Simulation summary

formula, symmetry, system, method, remark, theoretical band gap [eV], experiment
hexagonal MoSi₂, -, biaxially strained by +1.2% in the (101̄0) plane, WC, doubtful: the gap is so narrow that the bands may be crossed or inverted, 0.05, -
PtAu₃, #123, -, DFT-HSE06, -, 0.00, -
In₅N₄P, #160, -, DFT-HSE06, -, 0.00, -
Ta₂O₅, #12, -, HSE06+D3(BJ), -, 3.78, Ta2O5 (phase not stated): band gap = 4.0 eV
InAlN₂, #115, -, HSE06@PBE, -, 2.25, "Al0.5In0.5N (alloy, wurtzite, P63mc): optical gap = 2.56 eV (film, sputtered on sapphire, degenerate n-type 10^20-10^21 cm-3, Burstein-Moss shifted)"
AsOF, #2, at a pressure of 4 GPa, PBEsol+D3, -, 3.27, -
TaZrVN₃, #174, fixed TaNbVN₃ cell, DFT-HSE06, -, 0.00, -
SnSiGe₂, #115, at a pressure of 1 GPa, MS2, -, 0.42, -
LaGaIn₂O₆, #148, -, DFT-r2SCAN, -, 3.12, -
WIr₄Al₃, #123, -, DFT-r2SCAN, -, 0.00, -
Zr₃Ir₂In₃, #189, -, HISS, -, 0.00, -
Rb₂HgTe, #225, fixed K₂HgTe cell, MS2, -, 2.15, -
MgHg3S2Te2, R3m, -1% biaxial strain in the (0001) plane, B3PW91, -, 0.19, -
Cd₃SeTe₂, #119, -, optB88-vdW, -, 0.38, -
CuSnBi, F-43m, -, sX-LDA, -, 0.00, -
MnPt₅, #65, -, HSE03, -, 0.00, -
Cr3Si-type Nb₃Sb, -, biaxially strained by +2.4% in the (110) plane, DFT-HSE06, -, 0.00, "unstrained Nb3Sb (Pm-3n): band gap = 0 eV (a metal, no gap)"
CdLa₂SiO₆, #148, -, GW (G₀W₀@PBEsol), -, 5.60, -
MgZn₄Te₅, #166, -, DFT-r2SCAN, -, 0.00, -
Zr₂VFe₃, #166, -, PBEsol+DMFT, -, 0.00, -
fluorite-type SrCl₂, #225, -, DD-RSH-CAM, -, 8.40, band gap = 7.5 eV
Ag2Zn2TeO6, C2/m, at 4 GPa, DFT-r2SCAN, -, 1.12, -
Sb2Al2PAs3, R3m, -, DFT-HSE06, -, 0.00, -
NiZrF6, R-3, -, PBEsol+U+SOC, -, 5.70, -
WMo2Ni, I4/mmm, -, DFT-r2SCAN, -, 0.00, -
K₂BaSrI₆, #146, -, r2SCAN0, -, 6.09, -
Nb5Mo3, Cmmm, on the lattice of V5Mo3, DFT-r2SCAN, -, 0.00, -
VMo₅Ge₂, #115, -, DFT-HSE06, -, 0.00, -
CsZnGaF6, P312, -, DSH, -, 11.81, -
Ag₂HgSiSTe₃, #8, -, r2SCAN+D3(BJ), -, 0.67, -
K2CdSnS4, I-42m, at 6 GPa, DFT-PBEsol, -, 2.19, K2CdSnS4 (monoclinic) at ambient pressure: band gap = 2.2 eV
C40 VSi₂, #181, -, PBEsol+SOC, -, 0.00, "band gap = 0 eV (a metal, no gap)"